First-principles data

At the r2SCAN level, Fe6GeIn [P4/mmm] shows an atomic volume of 13.0 Å3/atom. According to PBEsol, AlAuCaSr [Amm2] has an atomic volume of 28.2 Å3/atom. At the HSE06 level, KZnAsO4 [C2] shows an atomic volume of 17.5 Å3/atom. Experimentally, AgAlS2 (P3m1) has a volume of 18.14 Å³/atom (diffraction). According to HSE06, AgAlS2 [Pna21] has an atomic volume of 21.5 Å3/atom. According to HSE06, B4FeMn3 [Pm] (remark: doubtful) has an atomic volume of 9.0 Å3/atom. At the r2SCAN level, MgYZn2In [F222] shows an atomic volume of 20.9 Å3/atom. At the PBEsol level, LaNi3Pt2 [P6/mmm] shows an atomic volume of 15.8 Å3/atom. At the PBEsol level, La4HfAs5 [I4] shows an atomic volume of 26.3 Å3/atom. At the r2SCAN level, AlPPt5 [P4/mmm] shows an atomic volume of 15.0 Å3/atom. Experimentally, O2Ta (I41/a) has a volume of 11.31 Å³/atom (diffraction). At the r2SCAN level, O2Ta [P21/c] shows an atomic volume of 11.7 Å3/atom. According to PET-OMat-S (machine-learned potential), CaLa2Ag5Au [Amm2] has an atomic volume of 24.8 Å3/atom. According to r2SCAN+D3(BJ), Bi6S5Te3 [Cm] has an atomic volume of 29.4 Å3/atom.